Simulation summary

1. Ru7B3 (space group P63mc), ε_biax = +2% in the (10-10) plane: PET-MAD-S 1.6 (machine-learned potential) V/N 11.6 A^3/atom [lab value: unstrained Ru7B3 (P63mc): volume = 11.37 Å³/atom (diffraction)]
2. monoclinic Ni4B3: MACE-MPA-0 (machine-learned potential) V/N 8.4 A^3/atom [lab value: volume = 8.52 Å³/atom (diffraction)]
3. AuBr (space group F-43m): LDA V/N 27.9 A^3/atom [lab value: AuBr (I41/amd): volume = 27.85 Å³/atom (diffraction)]
4. TiTaCSi (space group R3m): PET-OMAD-S (machine-learned potential) V/N 13.2 A^3/atom
5. LiSi2N3 (space group Cmc21): LDA V/N 9.5 A^3/atom
6. HfZrNbN3 (space group P-3m1), +2% uniaxial strain along [11-20]: PBE V/N 11.6 A^3/atom
7. NdRh3C (space group Pm-3m), ε_biax = -0.75% in the (001) plane: PBEsol V/N 14.4 A^3/atom
8. CrVS4 (space group P2/m), ε_biax = -1% in the (001) plane: PBE+D3(BJ) V/N 15.9 A^3/atom
9. ZnIn2GeO6 (space group P-6m2), at a pressure of 16 GPa: PBE V/N 11.3 A^3/atom
10. CdSn5S6 (space group Pm), ε_biax = +1.5% in the (010) plane: rVV10 V/N 25.7 A^3/atom
11. zinc-blende AlP (space group F-43m): PBE V/N 20.9 A^3/atom
12. Cs2NaAlCl6 (space group Fm-3m), ε_biax = -1% in the (001) plane: SevenNet-l3i5 (machine-learned potential) V/N 28.3 A^3/atom